HfZr3Co4Pt4In4 (P-43m, No. 215), up-up-down-down magnetic structure
functional: WC
remark: doubtful
E − E(parallel-spin start): 3.774 meV per Co atom

KZn4Bi3 (P4/mmm, No. 123)
functional: PET-OMat-S (machine-learned potential)
formation energy per atom: -0.01 eV/atom

Eu2O2Te (P-3m1, No. 164)
functional: MACE-MPA-0 (machine-learned potential)
cell volume per atom: 21.6 Å^3/atom
measured: Eu2O2Te (I4/mmm): volume 19.88 Å³/atom (diffraction)

PbGe4SiN8 (I-4), +1.6% uniaxial strain along [001], other dimensions held
functional: GGA-PBEsol
E_strain: 1.822 meV atom⁻¹
uniaxial stress σ (positive in tension): 3.727 GPa

Cd7Se3Te4 (R3m, No. 160)
functional: revTPSS
remark: doubtful: it includes the strain energy of another functional's geometry
formation energy per atom: -0.42 eV/atom

Ti4AuC2As (P-6m2, No. 187), ε_[11-20] = +3%, uniaxial
functional: r²SCAN
mean transverse strain ε_trans: -0.923 %

SrPbGe2O6 (Fm-3m, No. 225), ε_[111] = -1.5%, uniaxial
functional: DFT-LDA
E_strain: 2.969 meV atom⁻¹
uniaxial stress σ (positive in tension): -5.768 GPa

LaCo2Ge2 (I4/mmm)
functional: PBEsol+U
calculated Eg: 0.00 eV

UNi2In (Fm-3m), +3.6% biaxial strain in the (001) plane
functional: SevenNet-l3i5 (machine-learned potential)
remark: without LO-TO splitting
highest phonon wavenumber at q = 0 (without LO–TO splitting): 164 cm^-1

Pb3Sn2HgSe6 (C2/m, No. 12)
functional: GGA-PBEsol
lattice constant a: 18.48 Å
b-axis length: 4.233 Å
lattice constant c: 8.427 Å
D_calc: 7.944 g/cm3
mean nearest-neighbour distance: 2.954 Å
lattice angle β of the conventional cell: 103.5 degrees

trirutile Ta2VO6, under biaxial strain of +3% in the (001) plane
functional: PBEsol+SOC
remark: not the ground state
magnetization M: 0.33 μB per atom

Sb2Te3 (antimony telluride) (I41md, No. 109)
functional: GGA-PBEsol
cell volume per atom: 33.6 Å^3/atom
measured: Sb2Te3 (R-3m): volume 31.97 Å³/atom (302 K, diffraction)

C3I3N3 (R-3c, No. 167), external pressure of 1.5 GPa
functional: r2SCAN+D3(BJ)
remark: doubtful
harmonic mean of the directional hole effective masses: 2.389 m₀

Ag2LaSbTe3S (Pm)
functional: PET-OMat-S+D3(BJ) (machine-learned potential)
formation energy per atom: -0.60 eV/atom

HfTiS4 (P-3m1, No. 164)
functional: HISS+SOC
electron band mass: 0.95 m₀

NbCo3Al2 (P4/mmm, No. 123)
functional: r2SCAN-L
remark: doubtful: it includes the strain energy of another functional's geometry
formation energy per atom: -0.43 eV/atom

SmLiO2 (R-3m, No. 166)
functional: MACE-MPA-0 (machine-learned potential)
cell volume per atom: 16.6 Å^3/atom

HfAl2F8 (C2/m), +2% biaxial strain in the (010) plane
functional: evGW@r2SCAN
calculated Eg: 7.64 eV

3R-Lu2CCl2, external pressure of 1 GPa
functional: rev-vdW-DF2
cell volume per atom: 19.6 Å^3/atom

LiLuO2 (I41/amd, No. 141), under biaxial strain of +1.5% in the (110) plane
functional: HSE
lattice constant a: 4.372 Å
lattice constant c: 10.32 Å
D_calc: 7.204 g/cm3
mean nearest-neighbour distance: 2.207 Å
min. Lu–1NN distance: 2.207 Å
longest Lu–X distance (X = first-shell neighbor): 2.276 Å
measured: unstrained LiLuO2 (α-RELiO2 (α-FeLiO2 type), I41/amd): a = 4.37, c = 9.995 Å

HfZr2VN4 (Cm), +0.75% uniaxial strain along [100]
functional: HSE
magnetization M: 0.00 μB per atom

Ag3CuSe2 (R32, No. 155)
functional: HSE
remark: doubtful: it includes the strain energy of another functional's geometry
formation energy per atom: -0.18 eV/atom

Si4H11NO2Te (Pmn21, No. 31)
functional: MACE-MPA-0+D3(BJ) (machine-learned potential)
remark: doubtful: it relaxed to a cell whose proportions differ from the given one's by over 8%
cell volume per atom: 14.5 Å^3/atom

Ti2CrPt9 (P4/mmm), -2% biaxial strain in the (110) plane
functional: GGA-PBEsol
lattice constant a: 3.885 Å
lattice constant c: 11.44 Å
D_calc: 18.32 g/cm3
mean nearest-neighbour distance: 2.688 Å
min. Pt–1NN distance: 2.681 Å
longest Pt–X distance (X = first-shell neighbor): 2.800 Å